Computed values

Within PET-MAD-S 1.6 (machine-learned potential), MgTa3C [Pm-3m] is found to have a polycrystalline shear modulus in the Voigt-Reuss-Hill approximation of 76.36 GPa, a VRH-averaged elastic modulus E of 202.3 GPa, a single-crystal elastic constant C11 of 328.7 GPa, a single-crystal elastic constant C12 of 124.5 GPa, a single-crystal elastic constant C44 of 62.77 GPa and a Poisson's ratio (Hill) of 0.325.

Within DFT-r2SCAN, Sr2IrRuFe2Sn4 [C222] (lattice fixed to that of Sr2IrRuFe2Ge4) is found to have a DOS within ~0.2 eV of EF of 0.538 states/eV per atom, a spin polarization near EF of -8.25 % and a maximum local spin moment of 2.681 μ_B.

Ag2B [Pnnm] was studied in DFT-HSE06 (remark: doubtful: it relaxed to a cell whose proportions differ from the given one's by over 8%), where its DOS within ~0.2 eV of EF equals 0.307 states/eV per atom.

fluorite CdF2 [Fm-3m] was studied in DFT-PBEsol (remark: without LO-TO splitting), where its highest-frequency Γ mode without LO–TO splitting equals 301 1/cm. Experiment gives it a highest zone-centre phonon of 315 cm⁻¹ (300 K, Raman scattering).

MgLaSn [P4/nmm] was studied in MACE-MPA-0 (machine-learned potential), where its ΔEf equals -0.6 eV/atom.

ScGaAl2N4 [Cm] (-2% uniaxial strain along [001]) was studied in SevenNet-l3i5+D3(BJ) (machine-learned potential), where its E_strain equals 2.933 meV atom⁻¹ and its stress along the uniaxial loading direction (positive for tension) equals -3.987 GPa.

HfTiCN [I4_1md] (lattice fixed to that of HfZrCN) was studied in PBEsol+DMFT, where its highest long-lived on-site d-electron moment in the paramagnetic (PM) phase equals 0.081 μ_B, its largest instantaneous d-shell moment m_inst equals 1.486 μ_B and its m*/m_band equals 1.136.

Hf4ZrTiN4 [P2/m] was studied in rev-vdW-DF2, where its DOS within ~0.4 eV of EF equals 0.487 states/eV per atom.

Ca4SnPbTe6 [C2/m] was studied in DFT-PBEsol, where its polycrystalline longitudinal sound velocity equals 3.692 km s⁻¹, its polycrystalline transverse sound velocity equals 2.103 km s⁻¹ and its Debye temperature from elastic wave velocities equals 219.7 K.

Within DFT-HSE06, Ga3AlBi3N [Pmm2] is found to have a cell volume per atom of 24 Å³ per atom.

Within DFT-HSE06, GeSi2 [P3m1] (-1.2% uniaxial strain along [0001]) is found to have a calculated bandgap of 1.0 eV.

Within r²SCAN+rVV10, Sc3AlSi2 [Immm] is found to have a cell volume per atom of 19 Å³ per atom.

ZnGa2Se4 [P-42m] was studied in DFT-PBEsol, where its minimum optical phonon frequency ω_min at the Γ point (imaginary modes negative) equals 72.70 1/cm, its directionally averaged lattice thermal conductivity κL at 300 K equals 8.836 W/m·K, its lattice thermal conductivity perpendicular to the c axis at 300 K equals 9.696 W/m·K, its κL along the c axis at 300 K equals 7.116 W/m·K and its orientation-averaged phonon thermal conductivity at 300 K for isotopically pure material equals 9.196 W/m·K.

Within PET-OMat-S (machine-learned potential), MnNi2Al3 [P4/mmm] is found to have a cell volume per atom of 12 Å³ per atom.

CdGaAsSe [R3m] was studied in DFT-HSE06, where its minimum optical phonon frequency ω_min at the Γ point (imaginary modes negative) equals 47.83 1/cm.

aluminium selenide [R-3m] was studied in r²SCAN+D3(BJ), where its cell volume per atom equals 21 Å³ per atom. As measured, Al2Se3 (Cc) has a volume of 24.63 Å³/atom (diffraction).

Within DFT-PBEsol, Ga6P2AsSb3 [P3m1] (+3.6% axial strain along [0001] at fixed cross-section) (remark: without LO-TO splitting) is found to have a highest-frequency Γ mode without LO–TO splitting of 327 1/cm.

Within r²SCAN+rVV10, SnGeSb2Te5 [R3m] is found to have a single-crystal elastic constant C44 of 14.37 GPa and a Poisson's ratio (Hill) of 0.288.

Within DD-PBE0, silicon dioxide [P1] is found to have a calculated bandgap of 10.9 eV. As measured, SiO2 (amorphous, fused silica) has a band gap of 9.0 eV (298 K).

Within MACE-MPA-0 (machine-learned potential), CrMo2Ir6Zn3 [Cmmm] is found to have a bulk modulus B0 of 260 GPa.

GaInS2 [R3m] was studied in DFT-PBEsol, where its minimum optical phonon frequency ω_min at the Γ point (imaginary modes negative) equals 44.13 1/cm.

CaHgF4 [P4/nmm] (2 + 2 superlattice) was studied in DFT-r2SCAN, where its electron band mass equals 0.57 mₑ.

Within DFT-HSE06, HfMnAuRh [F-43m] is found to have a total magnetic moment per atom of 1.2 μB/atom.

Within WC, YNiSb [P63/mmc] (on the lattice of YNiAs) is found to have a total magnetic moment per atom of 0.0 μB/atom.